WC run on Ge2SSe (P21/m) finished: calculated minimum direct energy gap = 1.011 eV; vs observed: Ge2SSe (alloy, Pnma): smallest direct gap = 1.38 eV (polarised absorption and photoreflectance)
HSE06@PBE run on Te1 Zn1, film with its surfaces parallel to the (10-10) planes, roughly 11 Å in thickness, outermost Te sites occupied by Se finished: calculated minimum direct energy gap = 2.421 eV
GGA-PBEsol run on tetragonal AgInSe2, (110) facet, 4.3 Å thick film finished: calculated minimum direct energy gap = 1.955 eV; vs observed: bulk AgInSe2 (chalcopyrite, I-42d): band gap = 1.24 eV (direct)
GGA-PBE run on Al1 N1, (11-20) facet, 9.4 Å thick film finished: calculated minimum direct energy gap = 2.956 eV; vs observed: bulk Al1 N1 (2H, P63mc): band gap = 6.2 eV (300 K)
HSE run on orthorhombic ordered Sc0.5Al0.5N (Pmmn), (010) facet, 6.5 Å thick film finished: calculated minimum direct energy gap = 2.474 eV
GGA-PBE run on rutile MgF2 (P42/mnm), (101) facet, 10.3 Å thick film finished: calculated minimum direct energy gap = 5.949 eV; vs observed: bulk MgF2 (P42/mnm): band gap = 12.4 eV (reflectance)
HSE06@PBE run on orthorhombic GeS (Pnma) finished: calculated minimum direct energy gap = 1.770 eV; vs observed: smallest direct gap = 1.6 eV (single crystal, room-temperature absorption)
HSE06@PBE run on HgZnSSe (R3m), (11-20) surface, 8.1 Å film finished: calculated minimum direct energy gap = 2.107 eV